Simulation summary

Task: estimate the DFT-r2SCAN result for YO2 (C2/m, no. 12).
Answer: energy of formation -3.24 eV/atom

Q: What does DFT (LDA) give for ordered PbS0.5Se0.5 (R-3m, no. 166)?
A: The volume is 26.1 Å³/atom.

Task: estimate the HISS result for V6AlSn (Amm2, no. 38).
Answer: density of states within about 0.2 eV of the Fermi level 0.424 states/eV per atom

Task: estimate the DFT-PBEsol result for MoPt (Pmma, no. 51) ((010) in-plane biaxial strain of -2.4%, no out-of-plane cell relaxation).
Answer: density of states within about 0.2 eV of the Fermi level 0.732 states/eV per atom, mean Fermi velocity 3.683 10⁵ m/s, energy relative to the unstrained cell 42.85 meV/atom and mean in-plane stress, positive in tension -20.36 GPa

Q: What does N12 give for K2InH5 (P4/mmm, no. 123)?
A: The static permittivity is 12.7.

Q: What does DFT-PBEsol give for Hf2AlO (P6_3/mmc, no. 194) (fixed Ti2AlO cell)?
A: The theoretical band gap is 0.00 eV.

Task: estimate the DFT-r2SCAN result for ordered Cs0.25Rb0.25K0.5CdAs (C2/m, no. 12).
Answer: volume 31.8 Å³/atom

Q: What does DFT (LDA) give for ordered Ga0.5Al1.5NAs (P3m1, no. 156)?
A: The theoretical band gap is 0.00 eV.

Q: What does PET-OMAD-S (machine-learned potential) give for KNa2Ag3SbP (R3m, no. 160)?
A: The volume is 24.4 Å³/atom.

Q: What does DFT-HSE06 give for ordered Sn0.5Ge0.25Si0.25 (C2, no. 5) (+2.4% [100] uniaxial strain) (remark: doubtful)?
A: The theoretical band gap is 0.44 eV.

Measurements on Si3N4 (P63/m) find a formation enthalpy of -828 kJ/mol (powder, 298.15 K, fluorine combustion calorimetry).
Task: estimate the PET-OMat-S (machine-learned potential) result for β-Si3N4.
Answer: energy of formation -1.16 eV/atom

Task: estimate the DFT-r2SCAN result for CaAgRhH6 (F-43m) (remark: doubtful).
Answer: hole mass (harmonic mean over directions) 1.137 m_e

Task: estimate the DFT-PBEsol result for Li2SnGeS4 (I-42m).
Answer: hole mass (harmonic mean over directions) 1.159 m_e

When InS (Pnnm) is measured, the smallest direct gap is 2.58 eV (orthorhombic, single crystal, 10 K, optical absorption).
Q: What does DFT-HSE06 give for orthorhombic InS?
A: The theoretical smallest direct gap is 2.332 eV.

Task: estimate the DFT-PBEsol result for BaMnGe (P4/nmm, no. 129) (at a pressure of 4 GPa).
Answer: change in volume -21.70 %

Task: estimate the mBJ result for Au3TaTe4 (P-43m, no. 215).
Answer: hole mass (harmonic mean over directions) 0.358 m_e